Simulation summary

ZrTi3Si2Ge2 (space group Pm), (001) in-plane biaxial strain of -0.5% by PBE => density of states N(E) averaged over approximately EF ± 0.2 eV 0.390 states/eV per atom
KScTi2O6 (space group I-42m) by PBEsol => electron band mass 1.26 m0
MoS2, atomically thin sheet by optB86b-vdW => ionisation energy 6.09 eV
SbI3 (space group P-31m) by PBE+D3(BJ) (remark: without LO-TO splitting) => top zone-centre optical mode 165 cm^-1; vs lab value: SbI3 (R-3): highest zone-centre phonon 177 cm⁻¹ (powder, Au mode, dispersed in Nujol, infrared absorption)
half-Heusler MnPdSb by r2SCAN => density of states N(E) averaged over approximately EF ± 0.2 eV 0.300 states/eV per atom, mean Fermi speed 8.600 10⁵ m/s, spin polarization ratio near the Fermi energy 35.62 %, highest spin moment of any atom 4.188 μ_B; vs lab value: ordered moment 3.95 μB (for Mn, XMCD sum rules)
Mo2Ga (space group P63/mmc) by revPBE => density of states N(E) averaged over approximately EF ± 0.2 eV 0.880 states/eV per atom
LaTiO3 (space group P3m1), with the lattice vectors of LaYO3 by PBE => density of states N(E) averaged over approximately EF ± 0.2 eV 0.767 states/eV per atom, spin polarization ratio near the Fermi energy 94.13 %, highest spin moment of any atom 0.773 μ_B; vs lab value: unstrained LaTiO3 (orthorhombic distorted perovskite, Pnma): ordered moment 0.45 μB (for Ti)
Ni3Cu3Sn2 (space group Pm) by PET-OMat-S (machine-learned potential) => cell volume per atom 13.5 Å3/atom
dhcp Pd, (0001) in-plane biaxial strain of +3% by revPBE+SOC => density of states N(E) averaged over approximately EF ± 0.2 eV 2.226 states/eV per atom
LaYO3 (space group P-3m1), (0001) in-plane biaxial strain of +0.8% by HSE06@PBE => theoretical lowest direct band-gap energy E_dir 5.639 eV
tetragonal SrZrO3 (space group I4/mcm) by PBE => mass density 5.335 g/cm³, ⟨dNN⟩ 2.206 Å, unit cell dimension a 5.804 Å, cell length c 8.383 Å, minimum Zr–neighbor distance d_min 2.096 Å; vs lab value: density 5.3 g/cm³ (tetragonal perovskite, 1173 K, theoretical density), a = 5.85, c = 8.295 Å (tetragonal, high-temperature form, above 900 C)
rutile HfO2 by PBE => B0 217 GPa; vs lab value: HfO2 (PbCl2 type, Pnma): bulk modulus 340 GPa